{"compound": "YPdGeSi", "space_group": "#63", "method": "r²SCAN", "formation energy [eV/atom]": -0.8}
{"compound": "Hf3NbO8", "space_group": "P-4m2", "method": "LDA", "density of states N(E) averaged over approximately EF ± 0.4 eV [states/eV per atom]": 0.297}
{"compound": "NpTe", "space_group": "Fm-3m", "method": "PBEsol+SOC", "magnetic moment [Bohr magnetons per atom]": 1.9}
{"compound": "Sc4ZrCd5 intermetallic", "space_group": "#123", "method": "HSE06", "density of states N(E) averaged over approximately EF ± 0.2 eV [states/eV per atom]": 0.600, "G_Hill [GPa]": 38.62, "Hill Young's modulus EH [GPa]": 99.12, "elastic tensor component C11 [GPa]": 97.98, "elastic tensor component C12 [GPa]": 65.40, "elastic tensor component C13 [GPa]": 65.55}
{"compound": "Sr4Ca2SnGeSe8", "space_group": "C2/m", "system": "+3.6% shear strain between [001] and [010]", "method": "PBEsol", "remark": "doubtful", "conduction-band effective mass [m0]": 0.29}
{"compound": "FePt4Zn intermetallic", "space_group": "#123", "system": "(001)-plane biaxial strain: -4.5%", "method": "HSE06", "calculated band-gap energy [eV]": 0.0}
{"compound": "NaClF", "space_group": "#139", "system": "(110)-plane biaxial strain: -1.6%", "method": "PBEsol", "calculated minimum direct band gap [eV]": 2.184}
{"compound": "yttrium titanium nitride Y5Ti3N8", "space_group": "#166", "system": "uniaxial strain ε = -0.8% along [1-100]", "method": "HSE06", "calculated band-gap energy [eV]": 0.0}
{"compound": "ZnSb2O6", "space_group": "C2/m", "system": "at 5 GPa", "method": "PET-OMat-S (machine-learned potential)", "average volume per atom [Å^3/atom]": 12, "measured": "ZnSb2O6 (P42/mnm) at ambient pressure: volume 11.19 Å³/atom (diffraction)"}
{"compound": "V5Ru4Co intermetallic", "space_group": "#123", "system": "(001)-plane biaxial strain: -2.25%", "method": "r²SCAN", "density of states N(E) averaged over approximately EF ± 0.2 eV [states/eV per atom]": 1.002, "degree of spin polarisation around EF [%]": 63.43, "largest single-site spin moment (m_max) [μB]": 1.544, "mean in-plane normal stress in the tension-positive convention [GPa]": -6.762}
{"compound": "Li2HgSnS2Te2", "space_group": "#42", "method": "PBEsol", "average volume per atom [Å^3/atom]": 27}
{"compound": "mercury beryllium sulfide Hg2Be5S7", "space_group": "#119", "method": "HSE06", "remark": "without LO-TO splitting", "ω_max(Γ) [1/cm]": 637}
{"compound": "Cd2ZnS2Se", "space_group": "#156", "system": "at 1.5 GPa", "method": "PBEsol", "directional harmonic mean hole mass ⟨1/mh*⟩⁻¹ [m0]": 0.259}
{"compound": "francium gold copper sulfide FrAuCu2S2", "space_group": "#12", "method": "PBEsol", "incompressibility [GPa]": 17}
{"compound": "scandium bismuth selenide Sc3BiSe2", "space_group": "#71", "method": "PET-OMAD-S (machine-learned potential)", "G_Hill [GPa]": 39.00, "Hill Young's modulus EH [GPa]": 99.79, "ν_VRH": 0.279, "longitudinal acoustic velocity (polycrystalline average) [km s⁻¹]": 4.471, "shear sound speed (polycrystalline) [km s⁻¹]": 2.474, "θD from elastic constants [K]": 293.8}
{"compound": "Rb2SiSb2", "space_group": "#72", "method": "BEEF-vdW", "conduction-band effective mass [m0]": 0.96}